Computed values

Compound & Space group & Case & Functional & Remark & Result & experimental value \\
\hline
orthorhombic Y2Pd8GaAl & Cmmm, orthorhombic & - & DFT (PBE) & doubtful: it includes the strain energy of another functional's geometry & formation energy -0.78 eV atom⁻¹ & - \\
W3MoSe6Te2 & Pmm2 & +1% uniaxial strain along [001] & PBE+D3(BJ) & - & V/N 21.1 A^3/atom & - \\
trigonal CdZnSe2 & P3m1, trigonal & - & DFT (PBEsol) & - & softest optical mode frequency at q = 0 (negative if unstable) 39.32 1/cm & - \\
niobium diselenide & - & 2D form & WC & - & vacuum work function 5.65 eV & - \\
cubic perovskite barium stannate & - & - & DFT (PBE) & - & V/N 14.6 A^3/atom & volume 13.87 Å³/atom (diffraction) \\
tetragonal Ca2ScNbO6 & P4/mmm, tetragonal & fixed Pb2ScNbO6 cell & PBE0 & - & calculated Eg 3.31 eV & - \\
tetragonal TiTa3Co8 & P-4m2, tetragonal & - & DFT (PBEsol) & - & V/N 12.1 A^3/atom & - \\
Ge2N2O & Cmc21 & -1% uniaxial strain along [001] & LDA+SOC & - & calculated Eg 2.88 eV & - \\
hexagonal lithium arsenide & P63/mmc, hexagonal & - & rSCAN & - & V/N 16.0 A^3/atom & volume 16.27 Å³/atom (diffraction) \\
ZnNi2O4 spinel & - & (111)-plane biaxial strain: +1.2% & DFT (PBE) & doubtful: the average over energy may be far from the value at the Fermi level itself, and can even change the other way & degree of spin polarisation around EF 88.18 % & - \\
orthorhombic dicobalt germanide & Pnma, orthorhombic & (010)-plane biaxial strain: +1% & DFT (PBE) & - & calculated Eg 0.00 eV & unstrained Co2Ge (hexagonal, P63/mmc): band gap 0 eV (metallic, no gap) \\
monoclinic TaNbSb2 & Cm, monoclinic & - & PET-OMAD-S (machine-learned potential) & - & B0 140 GPa & - \\